First-principles data

crystal & symmetry & system & measured & method & result \\
\hline
tetragonal manganese chromate & I4$_{1}$md, no. 109 & - & Mn0.5Cr0.5O2 (alloy, orthorhombically distorted rutile, CaCl2 type, Pnnm): saturation moment per atom 0.107 μB & r2SCAN & largest atomic moment 2.53 μB; magnetisation 1.04 T; size of the spin polarisation at Fermi level 100 %; lead of parallel spins over the best other order 11 meV per magnetic atom \\
Al2Si3O8(OH)2·H2O & P1 & - & - & r²SCAN+rVV10 & density 2.67 g/cm³; energy above competing phases 45 meV/atom; cohesive energy 5.64 eV/atom \\
hexagonal ZrCoSn & P$\bar{6}$2m, no. 189 & - & - & r2SCAN & formation energy -0.44 eV/atom \\
rhombohedral LiLaTe$_{2}$ & R$\bar{3}$m, no. 166 & - & - & r²SCAN+rVV10 & volume 31.4 Å³/atom \\
Cs3NiO2(O2)2 & P1 & - & - & r²SCAN+U & volume 22.8 Å³/atom \\
monoclinic Sc$_{8}$C$_{3}$N$_{2}$H$_{4}$Cl$_{2}$ & P2/m, no. 10 & ISPIN = 1 & - & r²SCAN+rVV10 & volume 12.6 Å³/atom \\
Gd2O3 & R-3c & - & Gd2O3 (Ia-3): volume 15.70 Å³/atom (diffraction) & PBE & volume 15.6 Å³/atom \\
monoclinic KThI$_{4}$ & C2/c, no. 15 & - & - & r²SCAN+rVV10 & formation energy -1.52 eV/atom \\
orthorhombic sodium tetrachloroferrate & P2$_{1}$2$_{1}$2$_{1}$, no. 19 & - & volume 26.45 Å³/atom (diffraction) & r²SCAN+U+rVV10 & volume 25.0 Å³/atom \\
Fe2HfBr10 & P-1 & - & - & r²SCAN+rVV10 & energy to give off solid Br 0.51 eV per Br atom; mass that the first step gives off as Br 7.3 % \\
NiAs-type MgS & P63/mmc & - & MgS (Fm-3m): formation enthalpy -346 kJ/mol, or -1.793 eV/atom (298.15 K) & r2SCAN & formation energy -1.41 eV/atom \\
hexagonal SrHgCdF$_{6}$ & P$\bar{6}$, no. 174 & - & - & HSE06 & computed least direct gap 4.96 eV \\
monoclinic Nd$_{2}$MgMo$_{2}$O$_{10}$ & P2$_{1}$/c, no. 14 & - & - & r²SCAN+rVV10 & shear modulus 47 GPa; Young's modulus 115 GPa \\
orthorhombic MnRuAs & Pnma, no. 62 & - & - & r2SCAN & density 8.52 g/cm³ \\
monoclinic K$_{2}$FeO$_{3}$ & C2/c, no. 15 & - & - & r²SCAN+U & volume 15.7 Å³/atom \\
defect chalcopyrite mercury indium selenide & - & - & density 6.331 g/cm³ (tetragonal, from X-ray lattice parameters) & r²SCAN+rVV10 & density 6.20 g/cm³; energy above competing phases -22 meV/atom; cohesive energy 2.98 eV/atom \\